Computed values

rVV10 run on lead(II) chloride (PbCl2) (space group P3m1, no. 156) finished: cell volume per atom = 30.6 Å3/atom [experiment: PbCl2 (Pnma): volume 25.91 Å³/atom (diffraction)]
rev-vdW-DF2 run on Hg2 Mg2 S1 Se1 Te2 (space group P4mm, no. 99) finished: formation enthalpy = -0.54 eV/atom